Calculated properties

Within DFT-LDA, CrFePd₆ intermetallic [I4mm, No. 107] (remark: doubtful) is found to have a formation energy from the elements of 0.00 eV atom⁻¹.
Within r²SCAN, orthorhombic CsPbBr3 [Pnma] is found to have a formation energy from the elements of -1.62 eV atom⁻¹.
When BiTeCl (P63mc) is measured, the formation enthalpy is -165 kJ/mol (give or take 0.023, at 298 K, from vapour pressures). Within DFT-LDA, BiTeCl (bismuth tellurochloride) [P6₃mc, No. 186] is found to have a formation energy from the elements of -0.69 eV atom⁻¹.
Within GGA-PBE, the cobalt nickel germanide CoNi₃Ge₄ [Pm, No. 6] is found to have a formation energy from the elements of -0.22 eV atom⁻¹.